| compound | symmetry | system | measured | functional | remark | result |
|---|---|---|---|---|---|---|
| Ti2MoRu | Fm-3m | - | - | LDA | - | formation energy from the elements -0.40 eV per atom |
| cubic Ag4ICl3 | No. 221 | - | - | vdW-DF3-opt2 | - | electron band mass 0.23 mₑ |
| triclinic Ba2Se3S | No. 1 | - | - | WC | doubtful: it includes the strain energy of another functional's geometry | formation energy from the elements -1.41 eV per atom |
| hexagonal AlPd3 | No. 194 | cell parameters taken from Ag3Al | - | MS0 | - | theoretical E_gap 0.00 eV |
| tetragonal InAg2Pt | No. 119 | - | - | mBEEF | - | theoretical E_gap 0.00 eV |
| monoclinic diindium sulfide (In2S) | No. 12 | - | - | HSE | - | mean atomic volume 26.3 Å³/atom |
| monoclinic Zr3Hf5O4 | No. 8 | - | - | HSE | - | theoretical E_gap 0.00 eV |
| beta-strontium carbodiimide | No. 166 | - | - | LDA | - | electron band mass 0.58 mₑ |
| tetragonal GaNi2Nb | No. 123 | - | - | OFR2 | - | mean atomic volume 12.8 Å³/atom |
| tetragonal Zn2La3Ba | No. 99 | - | - | HSE | - | theoretical E_gap 0.00 eV |
| trigonal Zn5MgS3Se3 | No. 156 | +1.2% (0001) biaxial strain | - | LDA | - | theoretical minimum direct band gap 1.435 eV |
| tetragonal Ir2ZrCa | No. 123 | -4.5% (001) biaxial strain | - | LDA | doubtful | near-Fermi-level density of states (DOS, window half-width ≈ 0.2 eV) 0.370 states/eV per atom; mean carrier speed at the Fermi energy 7.072 10⁵ m/s |
| tetragonal Mn3Nb2Sc | No. 123 | - | - | r2SCAN+SOC | - | net magnetization 1.10 μB per atom |
| monoclinic CdAgI3 | No. 12 | - | - | r²SCAN | - | bulk elastic modulus 14 GPa |
| SrS2 | C2/c | on the lattice of CaS2 | - | r²SCAN | - | static k value 8.5 |
| MnCo3 | Pm-3m | - | Co0.75Mn0.25 (alloy, Fm-3m): ordered moment = 0.6 μB (for Co, average moment) | OFR2 | - | near-Fermi-level density of states (DOS, window half-width ≈ 0.2 eV) 1.387 states/eV per atom; mean carrier speed at the Fermi energy 2.514 10⁵ m/s; degree of spin polarisation around E_F 0.69 %; largest on-site spin moment 2.529 μB |
| monoclinic Bi2Ni | No. 12 | under an applied pressure of 0.5 GPa | - | GGA-PBEsol | - | near-Fermi-level density of states (DOS, window half-width ≈ 0.2 eV) 0.449 states/eV per atom |
| MnPd2PtO6 | Cmmm | - | - | HSE | - | mean atomic volume 11.1 Å³/atom |
| hexagonal InPd6Sb | No. 187 | - | - | LDA | - | near-Fermi-level density of states (DOS, window half-width ≈ 0.2 eV) 0.396 states/eV per atom |
| PtPd | P-6m2 | - | - | GGA-PBEsol | - | resistivity–mean free path product in the basal plane 3.933 10⁻¹⁶ Ω m²; out-of-plane (c-axis) ρλ product 8.375 10⁻¹⁶ Ω m²; ΔE relative to the CuPt-type structure 52.07 meV per atom |
| monoclinic Ge4SSe2Te | No. 12 | - | - | r²SCAN | - | mean atomic volume 22.7 Å³/atom |
| rhombohedral W2Ta3 | No. 166 | - | - | HSE | without LO-TO splitting | highest-frequency Γ mode without LO–TO splitting 193 cm⁻¹ |
| tetragonal MgNa2SiSe4 | No. 121 | - | - | r2SCAN+D4 | - | mean atomic volume 22.9 Å³/atom |
| trigonal Os2SrO6 | No. 162 | - | - | r²SCAN | - | crystal density 7.493 g/cm³; mean nearest-neighbor separation 2.012 Å; unit cell dimension a 5.305 Å; length of lattice vector c 5.129 Å; average distance between Os and its 6 nearest neighbours 1.946 Å |